First-principles data

Crystal & Space group & Case & measured & Functional & Remark & Result \\
\hline
CdLi₂O₄Pb & I4̄2m & - & - & DFT (PBEsol) & - & average electron effective mass 0.20 mₑ \\
NbPt₂S₃Se₃ & Cm & - & - & DFT (LDA) & - & near-Fermi-level density of states (DOS, window half-width ≈ 0.2 eV) 0.352 states/eV per atom \\
GePd₄Si & Imma & - & - & WC & doubtful: it includes the strain energy of another functional's geometry & E_f -0.58 eV per atom \\
Ba & Im-3m & -1.5% biaxial strain in the (001) plane & unstrained Ba (Im-3m): volume = 62.50 Å³/atom (5 K, diffraction) & mBEEF & - & average volume per atom 65.9 Å^3/atom \\
F₃KRb₂ & I4/mmm & - & - & DFT (PBEsol) & - & E_f -2.41 eV per atom \\
BaBiCaGe & Pmmm & using the BaCaSnBi cell parameters & - & PET-OMAD-S (machine-learned potential) & without LO-TO splitting & highest-frequency Γ mode without LO–TO splitting 139 1/cm \\
Y4Se5S & P-1 & - & - & DFT (r2SCAN) & - & highest phonon frequency at q = 0 for the cell used in the calculation 260.0 1/cm; mixing enthalpy with respect to C2/c Y₂Se₃ and C2/c Y₂S₃ 10.09 meV per atom \\
Ca₃S₄Sb₂Te₂ & R3̄m & - & - & rVV10 & - & average electron effective mass 0.21 mₑ \\
Be₂SSe & I4̄2d & under 15 GPa & - & PET-OMat-S (machine-learned potential) & - & lattice thermal conductivity at 300 K, averaged over x, y and z 82.08 W m⁻¹ K⁻¹; κ_ph(300 K) perpendicular to the c axis 83.14 W m⁻¹ K⁻¹; lattice thermal conductivity parallel to c (300 K) 79.94 W m⁻¹ K⁻¹; directionally averaged lattice thermal conductivity at 300 K without isotope scattering 104.9 W m⁻¹ K⁻¹ \\
Ga₄In₂La₂PdPt & C222 & - & - & DFT (PBEsol) & - & E_f -0.69 eV per atom \\
Co₂Ge₂Y & I4/mmm & +3% biaxial strain parallel to (001) & - & MACE-MPA-0 (machine-learned potential) & - & average volume per atom 16.5 Å^3/atom \\
Be₄O₃S & Amm2 & - & - & r2SCAN+rVV10 & - & average electron effective mass 0.50 mₑ \\
GaLi₃ & Fm3̄m & under 3 GPa & - & HSEsol & - & calculated energy gap 0.00 eV \\
GaIn₃S₂Te₄ & P1 & - & - & TASK & - & hole effective mass (harmonic mean over directions) 0.524 mₑ \\
HfN₂Ti₂ & Immm & under 7.5 GPa & - & hybrid DFT (HSE06) & - & average volume per atom 11.8 Å^3/atom \\
Au₅Ru & Cmmm & - & - & DFT (r2SCAN) & - & calculated energy gap 0.00 eV \\